scandium cobalt carbide (Sc3CoC4) (Immm, No. 71), (001) plane strained biaxially by +3%; PBEsol; a 3.509 Å; b-axis lattice constant 4.419 Å; lattice constant c 11.65 Å; D_calc 4.446 g cm⁻³; average nearest-neighbour interatomic distance 1.870 Å; shortest Co–X distance (X in the first shell) 2.055 Å [measured: Sc3CoC4 (orthorhombic high-temperature phase, Immm): a = 3.397, b = 4.374, c = 11.997 Å (300 K, synchrotron powder XRD, on the paper's own axes)]
cesium sodium lead bromide (CsNaPb2Br6) (P4/mmm, No. 123), pressure: 3 GPa; PBEsol; a 5.618 Å; lattice constant c 11.35 Å; D_calc 4.866 g cm⁻³; average nearest-neighbour interatomic distance 3.032 Å; shortest Cs–X distance (X in the first shell) 3.973 Å; longest center-to-vertex distance in the Cs coordination polyhedron 4.266 Å
intermetallic W2PtNi (Pmmm, No. 47), (001) plane strained biaxially by +0.5%; PBE; a 2.715 Å; b-axis lattice constant 4.015 Å; lattice constant c 5.393 Å; D_calc 17.56 g cm⁻³; average nearest-neighbour interatomic distance 2.626 Å; shortest Ni–X distance (X in the first shell) 2.696 Å
zirconium tantalum carbide (ZrTa3C4) (Pmmm, No. 47); PBE; a 3.198 Å; b-axis lattice constant 4.521 Å; lattice constant c 6.410 Å; D_calc 12.22 g cm⁻³; average nearest-neighbour interatomic distance 2.245 Å
TiPtS2Se2 (P-3m1); rev-vdW-DF2; a 3.584 Å; lattice constant c 10.96 Å; D_calc 6.332 g cm⁻³; average nearest-neighbour interatomic distance 2.486 Å
GaInSSe (P-6m2, No. 187), (0001) plane strained biaxially by +1.5%; PBE+D3(BJ); a 3.865 Å; lattice constant c 15.93 Å; D_calc 4.763 g cm⁻³; average nearest-neighbour interatomic distance 2.524 Å; shortest In–X distance (X in the first shell) 2.622 Å; longest center-to-vertex distance in the In coordination polyhedron 2.782 Å
BiSb7Te12 (R3m, No. 160), (0001) plane strained biaxially by +1%; PBE+D3(BJ); a 8.661 Å; lattice constant c 29.53 Å; D_calc 6.733 g cm⁻³; average nearest-neighbour interatomic distance 3.040 Å; shortest Bi–X distance (X in the first shell) 3.090 Å; longest center-to-vertex distance in the Bi coordination polyhedron 3.198 Å
In3Ga2AlAsN5 (P3m1); PBEsol; a 3.448 Å; lattice constant c 34.91 Å; D_calc 6.060 g cm⁻³; average nearest-neighbour interatomic distance 2.051 Å; shortest Al–X distance (X in the first shell) 1.842 Å; longest center-to-vertex distance in the Al coordination polyhedron 2.055 Å
platinum nickel silicide (PtNiSi2) (Pmn2_1, No. 31); PBE; a 3.521 Å; b-axis lattice constant 5.402 Å; lattice constant c 5.837 Å; D_calc 9.271 g cm⁻³; average nearest-neighbour interatomic distance 2.367 Å; shortest Pt–X distance (X in the first shell) 2.362 Å
tungsten rhenium oxide (W2ReO9) (Cmmm, No. 65); PBE; a 5.406 Å; b-axis lattice constant 16.21 Å; lattice constant c 3.820 Å; D_calc 6.923 g cm⁻³; average nearest-neighbour interatomic distance 1.901 Å; shortest Re–X distance (X in the first shell) 1.889 Å
Ta2O5 (ditantalum pentoxide) (Pmmn, No. 59), (001) plane strained biaxially by +2.4%; PBEsol; a 3.937 Å; b-axis lattice constant 13.33 Å; lattice constant c 3.856 Å; D_calc 7.253 g cm⁻³; average nearest-neighbour interatomic distance 1.962 Å; shortest Ta–X distance (X in the first shell) 1.928 Å [measured: unstrained Ta2O5 (phase not stated): density = 8.02 g/cm³]
silver copper bromide (Ag2CuBr3) (P-3m1, No. 164); PBEsol; a 3.874 Å; lattice constant c 9.855 Å; D_calc 6.728 g cm⁻³; average nearest-neighbour interatomic distance 2.742 Å
In4Se3S (P3m1, No. 156), (0001) plane strained biaxially by -0.75%; PBE+D3(BJ); a 3.953 Å; lattice constant c 16.64 Å; D_calc 5.370 g cm⁻³; average nearest-neighbour interatomic distance 2.617 Å; shortest Se–X distance (X in the first shell) 2.637 Å; longest center-to-vertex distance in the Se coordination polyhedron 2.640 Å
tin germanide (Sn3Ge5) (P3m1, No. 156), (0001) plane strained biaxially by +0.5%; PBEsol; a 4.262 Å; lattice constant c 13.88 Å; D_calc 5.470 g cm⁻³; average nearest-neighbour interatomic distance 2.550 Å; shortest Ge–X distance (X in the first shell) 2.461 Å; longest center-to-vertex distance in the Ge coordination polyhedron 2.634 Å
orthorhombic germanium(II) sulfide (Pnma, No. 62), (100) plane strained biaxially by +1%; rev-vdW-DF2; a 10.53 Å; b-axis lattice constant 3.709 Å; lattice constant c 4.350 Å; D_calc 4.094 g cm⁻³; average nearest-neighbour interatomic distance 2.451 Å; shortest S–X distance (X in the first shell) 2.451 Å [measured: GeS (Pnma): a = 10.47, b = 3.64, c = 4.3 Å (295 K, on the paper's own axes); unstrained GeS (Pnma): density = 4.24 g/cm³ (single crystal, 298 K)]
SnGeSi2O8 (P2/m, No. 10), (001) plane strained biaxially by +2.4%; PBE; a 4.547 Å; b-axis lattice constant 2.962 Å; lattice constant c 8.716 Å; D_calc 5.314 g cm⁻³; average nearest-neighbour interatomic distance 1.857 Å; shortest Ge–X distance (X in the first shell) 1.933 Å